Calculated properties

According to r2SCAN+rVV10, NiC4N2H8O4 [C2/m] has a mean electron effective mass of 1.66 m_e. According to r²SCAN, MnFePd3Ni3 [P4mm] has a density of states within about 0.4 eV of the Fermi level of 0.550 states/eV per atom, a spin polarisation near the Fermi level of -46.27 % and a largest spin moment on one atom of 3.952 μB. At the HSE06@PBE level, the (001) surface of α-CsReO4 [I41/amd] (14.7 Å film) shows a computed band gap of 5.84 eV. According to PBEsol, Ti substituting for Hf in HfTa2AlC2 [P63/mmc] (25% Ti) has a density of states within about 0.4 eV of the Fermi level of 0.275 states/eV per atom. At the PBEsol level, Hf at the Sc position (Hf_Sc) in Mg2Sc2Ag3 [R-3m] (1 in 8) shows a density of states within about 0.4 eV of the Fermi level of 0.624 states/eV per atom. At the rVV10 level, SnAu2F8 [P-1] shows a shear modulus (Hill average) of 11.24 GPa, a Young's modulus (Hill average) of 29.97 GPa and a Poisson's ratio (Hill average) of 0.333. At the r²SCAN level, the (100) surface of CsNaPtAs2 [Cmcm] (10.2 Å film) shows an electron affinity of 1.61 eV. At the PBEsol level, Te at the Se position (Te_Se) (4-fold site) in Cr4TiSe8 [P-3m1] (1 in 16) shows a substitution energy of 0.64 eV. According to r2SCAN+rVV10, NaFeGe2O6 [C2/c] (remark: not the ground state) has a largest spin moment on one atom of 4.048 μB. Experiment gives it an ordered moment of 2.55 μB (monoclinic pyroxene, for Fe, 1.6 K, incommensurate helical model, not yet saturated, neutron powder diffraction). At the r2SCAN-L level, a neutral Nb vacancy defect (Vac_Nb) in NbWMo2Si8 [P4/mmm] (48-atom cell, from the pure elements) (remark: doubtful: it includes the strain energy of another functional's geometry) shows a formation energy of 4.33 eV. At the PBEsol level, KSbSSe [Cm] shows a density of 4.165 g/cm³, a mean distance to the nearest neighbour of 2.821 Å, a lattice constant a of 14.27 Å, a lattice constant b of 8.158 Å, a lattice constant c of 8.851 Å and a β of the conventional cell of 122.7 °. At the PBEsol level, Cr at the Mn position (Cr_Mn) in MnFe4 [R-3m] (1 in 7) (remark: doubtful) shows a substitution energy of -0.18 eV. At the optB86b-vdW level, MgCuP [P-62m] shows a computed band gap of 0.00 eV. At the WC level, Ag substituting for Cu in chalcopyrite CuAlSe2 [I-42d] (25% Ag) shows a computed widest gap near the Fermi level of 0.812 eV and a computed gap between filled and empty levels of 0.812 eV. When undoped CuAlSe2 (I-42d) is measured, the band gap is 2.61 eV (diffuse reflectance). According to HSE06+D3(BJ), an atomically thin sheet of Ga2S2Te [R-3m] (1 layer) has a density of states within about 0.2 eV of the Fermi level of 0.185 states/eV per atom. According to LDA, Mo at the Nb position (Mo_Nb) (7-fold site) in Nb5Se4 [I4/m] (1 in 15) (remark: doubtful: it includes the strain energy of another functional's geometry) has a substitution energy of 1.06 eV.